Simulation summary

| compound | space group | measured | method | remark | formation energy [eV per atom] |
|---|---|---|---|---|---|
| Cs2LiInCl6 | #166 | - | DFT (PBEsol) | - | -1.73 |
| Co2PtNi | #47 | - | TPSS | doubtful: it includes the strain energy of another functional's geometry | -0.03 |
| dolomite CaMgC2O6 | #148 | formation enthalpy = -2326.3 kJ/mol, or -2.411 eV/atom (dolomite, 298 K) | DFT-LDA | - | -2.40 |
| orthorhombic copper(II) telluride | - | formation enthalpy = -23.19 kJ/mol (powder, 298 K, high-speed emf) | rVV10 | - | -0.01 |
| AsSbSe2Te | #160 | - | PBE+D3 | doubtful: it includes the strain energy of another functional's geometry | -0.11 |
| ordered NiGe0.5Si0.5 | #25 | - | DFT (r2SCAN) | doubtful: it includes the strain energy of another functional's geometry | -0.25 |
| LiFe6Ge4 | #166 | - | PW91 | doubtful: it includes the strain energy of another functional's geometry | -0.16 |
| Mg7SiN6 | Ibam | - | DFT (PBEsol) | doubtful: it includes the strain energy of another functional's geometry | -0.90 |
| Ba2LaTaO6 | C2/m | - | SevenNet-0 (machine-learned potential) | - | -3.14 |
| Ga4B2Sb3P3 | #1 | - | DFT-LDA | - | -0.03 |
| HfTiN2 | Pmmn | - | DFT (PBEsol) | - | -1.93 |
| Sc3Al2InN6 | C2/m | - | DFT-LDA | - | -1.60 |